DFT results

TaNb2WO8 (P-1)
functional: MACE-MPA-0 (machine-learned potential)
remark: doubtful: it relaxed to a cell whose proportions differ from the given one's by over 8%
Hill shear modulus: 53.82 GPa
E$_{Hill}$: 146.7 GPa
highest Γ-point phonon frequency of the simulation cell: 587.1 cm^-1
enthalpy of mixing ΔH$_{mix}$ from the C2/m end members Nb$_{3}$WO$_{8}$ and Ta$_{3}$WO$_{8}$: -8.962 meV atom⁻¹
Poisson's ratio (Voigt–Reuss–Hill average): 0.363
aggregate compressional wave velocity V$_{P}$: 5.760 km s⁻¹

potassium nickel oxide K$_{2}$NiO$_{2}$ (I4/mmm), neutral K vacancy defect (Vac$_{K}$), biaxially strained by -1% in the (001) plane, cell of 25 atoms
functional: DFT-PBEsol
total spin moment per cell: 11 Bohr magnetons
largest single-site spin moment (m$_{max}$): 1.282 Bohr magnetons

quartz-type GeO$_{2}$(0001) surface, 7.6-Å-thick slab
functional: RPBE
remark: doubtful: it includes the strain energy of another functional's geometry
specific surface energy: 0.89 J/m²

2H-MoS$_{2}$, Br at the S position (Br$_{S}$), +0.75% (0001) epitaxial strain, dopant fraction 1/16
functional: SevenNet-l3i5+D3(BJ) (machine-learned potential)
substitution energy: 0.62 eV

Au$_{3}$AsS$_{3}$ (R3c)
functional: SevenNet-l3i5 (machine-learned potential)
E$_{form}$: -0.06 eV/atom

iron tin silicide Fe$_{2}$SnSi (P-6m2)
functional: DFT-PBEsol
atomic volume: 14.5 Å³ per atom

SnGe$_{2}$N$_{4}$ (P2$_{1}$/m)
functional: DFT-PBEsol
calculated largest energy gap near the Fermi level: 1.157 eV
calculated energy gap between occupied and unoccupied states: 1.157 eV

gold copper antimonide AuCuSb$_{2}$ (P-3m1), (10-10) slab, 3.8-Å-thick slab
functional: DFT-PBEsol
density of states within about 0.2 eV of the Fermi energy: 0.243 states/eV per atom

Cu2WS4 (P-42m), sheet, 4 layers
functional: DFT-HSE06
calculated bandgap energy: 2.23 eV
experimental value: Cu2WS4 (I-42m): optical gap 2.1 eV (roughly, at an unstated temperature, by diffuse reflectance, on a powder)

In$_{3}$Al$_{2}$P$_{2}$As$_{3}$(010) surface (Cm), 4.1-Å-thick slab
functional: SevenNet-l3i5 (machine-learned potential)
specific surface energy: 0.50 J/m²

BVS$_{4}$ (I-4)
functional: DFT-PBEsol
electron effective mass m*: 0.73 m₀

hafnium zirconium titanium nitride Hf$_{6}$ZrTiN$_{8}$ (Fm-3m)
functional: PET-OMat-S (machine-learned potential)
atomic volume: 11.5 Å³ per atom

GaAl3As4 (Cm), (010) surface, 8.0 Å film
functional: HSE06@PBE
IP: 5.82 eV

Hf4AlGa (I422)
functional: PW91
density of states within about 0.4 eV of the Fermi energy: 0.969 states/eV per atom

BN (Fmm2)
functional: rev-vdW-DF2
calculated largest energy gap near the Fermi level: 3.353 eV
calculated energy gap between occupied and unoccupied states: 3.353 eV
experimental value: BN (hexagonal layered, P63/mmc): band gap 6.08 eV (two-photon excitation spectroscopy)

tetragonal BaFe$_{2}$As$_{2}$(101) surface (I4/mmm), 11.3-Å-thick slab
functional: DFT-PBE
remark: doubtful
mean distance to the closest neighbouring atom: 2.502 Å
film thickness measured between the outermost atomic centers: 10.22 Å
separation of the closest pair of atoms: 2.258 Å